DFT results

- V$_2$MnFe [No. 123]: MACE-MPA-0 (machine-learned potential) bulk modulus 211 GPa
- CdZn3Se3Te [Cm]: SevenNet-0 (machine-learned potential) bulk modulus 47 GPa
- ordered Zn$_{0.5}$Cd$_{0.5}$O [No. 123]: DFT-LDA bulk modulus 183 GPa
- TiMoN$_2$ [No. 187]: PET-MAD-S 1.6 (machine-learned potential) bulk modulus 237 GPa
- FeCoNi [No. 44]: MEAM (force field) bulk modulus 200 GPa [observed: FeCoNi (alloy, Fm-3m): bulk modulus = 177 GPa (from single-crystal sound velocities)]
- ordered Mg$_{0.2}$Zn$_{0.8}$S [No. 160]: DFT-LDA bulk modulus 80 GPa
- In$_2$Ga$_4$P$_5$As [No. 6]: PET-OMAD-S (machine-learned potential) bulk modulus 71 GPa
- CdZnGeO$_4$ [No. 51]: MACE-MPA-0+D3(BJ) (machine-learned potential) bulk modulus 148 GPa
- ordered InP$_{0.5}$As$_{0.25}$Sb$_{0.25}$ [No. 8]: PET-OMAD-S (machine-learned potential) bulk modulus 54 GPa
- TiNbO$_4$ [No. 113]: SevenNet-l3i5 (machine-learned potential) bulk modulus 201 GPa
- CsRbSr2Cl6 [Amm2]: DFT (PBE) bulk modulus 17 GPa
- ordered PbTe$_{0.75}$S$_{0.25}$ [No. 221]: DFT (PBEsol) bulk modulus 48 GPa
- In3AlGa2S2Se4 [Cm]: SevenNet-l3i5+D3(BJ) (machine-learned potential) bulk modulus 28 GPa
- ordered Ba$_{0.5}$Sr$_{0.5}$Ti$_{0.5}$Hf$_{0.5}$O$_3$ [No. 82]: MACE-MPA-0 (machine-learned potential) bulk modulus 160 GPa
- ordered Cs$_{0.25}$Rb$_{0.75}$Br$_{0.5}$I$_{0.5}$ [No. 107]: DFT (PBEsol) bulk modulus 15 GPa
- zinc-blende ZnS [F-43m]: BLYP (remark: doubtful: the differences between the cells may be largely numerical noise or rounding) bulk modulus 47 GPa [observed: bulk modulus = 78 GPa (cubic, polycrystal, 293 K)]
- BaSrZrTiO6 [F-43m]: rigid-ion Morse (force field) bulk modulus 171 GPa
- AgCuIn$_4$ [No. 97]: DFT (PBEsol) bulk modulus 72 GPa
- ZnPb [No. 123]: MACE-MPA-0 (machine-learned potential) (remark: doubtful: this method may have relaxed the cell to another structure than the given one) bulk modulus 39 GPa
- Si: WC bulk modulus 92 GPa [observed: bulk modulus = 98.8 GPa (300 K)]
- PdNi3 [Pmmm]: DFT (PBEsol) bulk modulus 216 GPa
- MgCdZn4O6 [Cm]: SevenNet-0 (machine-learned potential) bulk modulus 122 GPa
- InGa$_5$Te$_5$Se [No. 8]: MACE-MPA-0+D3(BJ) (machine-learned potential) bulk modulus 28 GPa
- ZrSn3Se8 [P-3m1]: PET-MAD-S 1.6+D3(BJ) (machine-learned potential) bulk modulus 36 GPa
- ordered Cd$_{0.2}$Zn$_{0.8}$O [No. 8]: SevenNet-0 (machine-learned potential) bulk modulus 122 GPa
- ordered InSb$_{0.5}$As$_{0.25}$P$_{0.25}$ [No. 111]: DFT (PBE) bulk modulus 45 GPa
- Cu$_2$WS$_2$Se$_2$ [No. 3]: PET-OMat-S+D3(BJ) (machine-learned potential) bulk modulus 34 GPa
- Si2Se3S [C2]: SevenNet-l3i5+D3(BJ) (machine-learned potential) bulk modulus 26 GPa
- Pd$_3$PtGe$_2$Si$_2$ [No. 6]: PET-MAD-S 1.6 (machine-learned potential) bulk modulus 139 GPa
- Ba4F4BrClI2 [I4mm]: r2SCAN meta-GGA bulk modulus 29 GPa
- ordered Na$_{0.5}$Li$_{0.5}$Ti$_2$O$_4$ [No. 216]: SevenNet-l3i5 (machine-learned potential) bulk modulus 127 GPa
- MnCoPd2 [Pmmm]: DFT (PBE) bulk modulus 154 GPa